| Crystal | Space group | System | experimental value | Method | Remark | Highest-frequency Γ mode without LO–TO splitting [cm⁻¹] |
|---|---|---|---|---|---|---|
| AlGaNP | P1 | +1.5% uniaxial strain along [100] | - | PBEsol | without LO-TO splitting | 657 |
| Ga6P2As3Sb | P3m1 | - | - | PBEsol | without LO-TO splitting | 355 |
| 2H-CuAlO2 | P63/mmc | +1.6% biaxial strain in the (10-10) plane | unstrained CuAlO2 (rhombohedral delafossite, R-3m): highest zone-centre phonon = 767.2 cm⁻¹ (Raman spectroscopy) | MACE-MPA-0 (machine-learned potential) | without LO-TO splitting | 718 |
| TiMo3S6Te2 | P3m1 | - | - | r²SCAN+D3(BJ) | without LO-TO splitting | 445 |
| Ti5CN4 | P-6m2 | - | - | PBEsol | without LO-TO splitting | 651 |
| ordered HfS1.5Se0.5 | C2/m | - | - | r²SCAN+D3(BJ) | without LO-TO splitting | 324 |
| NbCo2Si2 | I4/mmm | - | - | PET-OMat-S (machine-learned potential) | without LO-TO splitting | 529 |
| BiVSr3O8 | R3m | - | - | HSE06 | without LO-TO splitting | 875 |
| ordered Sn0.25Ge0.625Si0.125 | P3m1 | +1.5% uniaxial deformation along [0001] | - | r2SCAN | without LO-TO splitting | 369 |
| CaO | P63/mmc | - | CaO (Fm-3m): highest zone-centre phonon = 295 cm⁻¹ (infrared dielectric response) | PET-OMAD-S (machine-learned potential) | without LO-TO splitting | 378 |
| Co2MnMg | P4/mmm | (001) in-plane biaxial strain of -1.5% | - | HSE03 | doubtful: it relaxed to a cell whose proportions differ from the given one's by over 8%; without LO-TO splitting | 251 |
| Cd2K2Cs2Te3Se | C2 | - | - | r2SCAN | without LO-TO splitting | 228 |
| GeSi5C5Sn | P3m1 | - | - | PET-MAD-S 1.6 (machine-learned potential) | without LO-TO splitting | 909 |
| PbSe2 | I4/mcm | - | - | SOGGA | without LO-TO splitting | 262 |
| AgPdSc | I4mm | - | - | PET-OMat-S (machine-learned potential) | without LO-TO splitting | 213 |
| ZnBaO2 | R-3m | at 3 gigapascals | - | PBEsol | without LO-TO splitting | 769 |
| InAl2Y6Mg3 | Immm | - | - | r2SCAN | without LO-TO splitting | 253 |
| Al3Os2Ca | P4/mmm | - | - | HISS | without LO-TO splitting | 438 |
| ZnPb2O2Br2 | C2/m | - | - | r²SCAN+rVV10 | without LO-TO splitting | 564 |
| stibnite Sb2S3 | Pnma | - | - | PET-OMat-S+D3(BJ) (machine-learned potential) | without LO-TO splitting | 324 |
| CuTaTi | P4/nmm | - | - | GAM | without LO-TO splitting | 263 |
| GaSBr | Pmn21 | - | - | BEEF-vdW | without LO-TO splitting | 338 |
| SnAg2H6 | P-3m1 | - | - | HSE06 | doubtful: it relaxed to a cell whose proportions differ from the given one's by over 8%; without LO-TO splitting | 1742 |
| Cd2Ba2O2SeTe | P3m1 | - | - | PBEsol | without LO-TO splitting | 495 |